Calculated properties

crystal	symmetry	case	functional	remark	result	measured
Sr4MgZnSb4	Cm	-	PBEsol	-	calculated minimum direct energy gap 0.760 eV	-
CsAlSe2	C2/c	-	HSE06	-	calculated minimum direct energy gap 3.771 eV; VRH shear modulus G 6.55 GPa; Hill-averaged Young's modulus 16.82 GPa; Poisson's ratio (Voigt–Reuss–Hill average) 0.283; longitudinal sound velocity vl (polycrystalline) 2.417 km s⁻¹; shear sound speed (polycrystalline) 1.329 km s⁻¹	-
SnO	Pmn2_1	-1.5% biaxial strain in the (100) plane	r2SCAN+D3(BJ)	-	calculated minimum direct energy gap 2.283 eV	unstrained SnO (P4/nmm): smallest direct gap = 2.27 eV
thortveitite (Sc2Si2O7)	C2/m	-	LDA	-	calculated minimum direct energy gap 4.483 eV	-
wurtzite CdSe	-	-	HSE06	-	calculated minimum direct energy gap 1.536 eV; hole conductivity effective mass (directional harmonic mean) 0.280 m_e	band gap = 1.7 eV (300 K), hole mass = 0.6 m_e (density-of-states)
LaCN2Cl	P2_1/m	-2.4% biaxial strain in the (001) plane	revTPSS	-	calculated minimum direct energy gap 3.737 eV	-
Cs2Pb2STe2	C2/m	-	SCAN	-	calculated minimum direct energy gap 1.400 eV	-
Ga2ScAlO6	C2/m	-	CAM-B3LYP	-	calculated minimum direct energy gap 6.863 eV	-
NaCaLaBr6	P3	on the lattice of NaSrLaBr6	vdW-DF2	-	calculated minimum direct energy gap 2.885 eV	-
Y2S2Se	R-3m	-	CAM-B3LYP	-	calculated minimum direct energy gap 6.696 eV	-
AlB6N7	R3	-	r2SCAN	-	calculated minimum direct energy gap 4.566 eV	-
AgZnInTe3	Cm	-	HSE06	-	calculated minimum direct energy gap 0.975 eV	-
C6H14Fe2N4O4S2	P-1	-	HISS	-	calculated minimum direct energy gap 2.792 eV; hole conductivity effective mass (directional harmonic mean) 4.432 m_e	-
SrIn2O4	Ama2	-	HSE06	-	calculated minimum direct energy gap 2.894 eV; hole conductivity effective mass (directional harmonic mean) 1.332 m_e	SrIn2O4 (tunnel structure, Pnma): band gap = 3.6 eV
BeHg3S4	P-43m	at 0.5 GPa	HSE06	-	calculated minimum direct energy gap 1.552 eV; hole conductivity effective mass (directional harmonic mean) 0.855 m_e; median photon energy of the optical transitions 6.089 eV	-
Pb2YSbO6	Fm-3m	-	DD-RSH-CAM	-	calculated minimum direct energy gap 4.436 eV; median photon energy of the optical transitions 8.149 eV	-
hexagonal delafossite ScCuO2	-	-	HSE06	-	calculated minimum direct energy gap 3.764 eV	ScCuO2 (3-layer polytype, R-3m): optical gap = 3.88 eV (powder, UV-vis absorption spectra)
CsRbOsO4	I-4	-	vdW-DF3-opt1	-	calculated minimum direct energy gap 1.692 eV	-
C5H5Br5	P2_1/c	at 8 GPa	HSE06+D3(BJ)	-	calculated minimum direct energy gap 4.577 eV	-
MgCN2	R-3m	-2% uniaxial strain along [0001]	TM	-	calculated minimum direct energy gap 4.559 eV	-
In2Al3N5	C2/m	+1% biaxial strain in the (001) plane	HSE06	-	calculated minimum direct energy gap 3.407 eV	-
MgZn3Se3Te	P3m1	-	HSE06	-	calculated minimum direct energy gap 1.616 eV	-
SnAs4Se7	P-3m1	-	r2SCAN0	-	calculated minimum direct energy gap 1.144 eV	-
AsAuF6	Fm-3m	-	HSE06	-	calculated minimum direct energy gap 2.184 eV	-
ScIn2AlN4	P4/mmm	-	r2SCAN0	-	calculated minimum direct energy gap 3.542 eV	-
Ba3ZrTi2O9	Amm2	+1% biaxial strain in the (001) plane	HSE06	-	calculated minimum direct energy gap 3.661 eV	-
Pb4SnS3Se2	I4/mmm	+1.2% biaxial strain in the (110) plane	LAK	-	calculated minimum direct energy gap 0.710 eV	-
Ba2TlNbO6	R-3	+1.6% uniaxial strain along [0001]	LDA	-	calculated minimum direct energy gap 2.401 eV	-
Nb2Rh2GaBi	I-42d	-	HSE06	-	calculated minimum direct energy gap 1.062 eV; hole conductivity effective mass (directional harmonic mean) 0.528 m_e; VRH shear modulus G 68.52 GPa; Hill-averaged Young's modulus 181.2 GPa; elastic stiffness constant C11 251.6 GPa; elastic stiffness constant C12 131.9 GPa	-
InGaAlAs3	P3m1	-	WC	doubtful: the gap is so narrow that the bands may be crossed or inverted	calculated minimum direct energy gap 0.088 eV	-
Sc2TaN3O	Immm	-	HSE06	-	calculated minimum direct energy gap 1.128 eV; hole conductivity effective mass (directional harmonic mean) 0.597 m_e	-
ordered MgS0.5Te0.5	I-42d	-	LDA	-	calculated minimum direct energy gap 2.476 eV	-